Al<sub>3</sub>Ga<sub>2</sub>NSb<sub>4</sub> (space group R3m, no. 160) was studied in r2SCAN, where its cell volume per atom equals 25.3 Å3/atom.

Within r2SCAN, MgRb<sub>2</sub>H<sub>4</sub> (space group I4/mmm, no. 139) is found to have a cell volume per atom of 17.3 Å3/atom.

Within vdW-DF-C09, CuCoSb<sub>3</sub> (space group P6<sub>3</sub>mc, no. 186) is found to have a cell volume per atom of 20.4 Å3/atom.

Within MACE-MPA-0 (machine-learned potential), Hg<sub>2</sub>MgS<sub>3</sub> (space group Cc, no. 9) ([010] axis strained uniaxially by +2.4%) is found to have a cell volume per atom of 25.9 Å3/atom.

Within PBEsol, AlAuLa (space group C2/m, no. 12) is found to have a cell volume per atom of 24.3 Å3/atom.

Within PET-OMat-S (machine-learned potential), ordered Hf<sub>2</sub>Sc<sub>0.5</sub>Ga<sub>0.5</sub>N (space group P-6m2, no. 187) is found to have a cell volume per atom of 16.7 Å3/atom.

C8H10Sb2 (space group P21/c) was studied in r2SCAN+D3(BJ), where its cell volume per atom equals 10.0 Å3/atom.

Bi<sub>2</sub>ZnNa<sub>4</sub> (space group R-3m, no. 166) was studied in r2SCAN, where its cell volume per atom equals 33.7 Å3/atom.

Within HSE06, GaYGe (space group P6<sub>3</sub>/mmc, no. 194) is found to have a cell volume per atom of 20.5 Å3/atom.

Within SevenNet-0 (machine-learned potential), La6HfSc2 (space group C2/m) (C2/m order with 67% unlike pairs) is found to have a cell volume per atom of 32.1 Å3/atom.

spinel Rh<sub>2</sub>CuSe<sub>4</sub> ((100)-plane biaxial strain: -2.25%) was studied in PBEsol, where its cell volume per atom equals 18.9 Å3/atom.

MgBa<sub>2</sub>N<sub>6</sub>Si<sub>6</sub>O<sub>6</sub> (space group R-3, no. 148) was studied in SevenNet-l3i5 (machine-learned potential), where its cell volume per atom equals 14.5 Å3/atom.

Within optB88-vdW, SrO (space group P6<sub>3</sub>/mmc, no. 194) is found to have a cell volume per atom of 20.5 Å3/atom. In experiments on SrO (Fm-3m), the volume is 14.99 Å³/atom (diffraction).

Within HSE06, CuK<sub>2</sub> (space group P6/mmm, no. 191) is found to have a cell volume per atom of 39.9 Å3/atom.

Within r2SCAN, Ru ([11-20] axis strained uniaxially by -1.5%) is found to have a cell volume per atom of 13.4 Å3/atom. Experiment gives unstrained Ru (P63/mmc) a volume of 13.55 Å³/atom (diffraction).

PbTi<sub>3</sub> (space group Cmcm, no. 63) was studied in r2SCAN+rVV10, where its cell volume per atom equals 18.2 Å3/atom.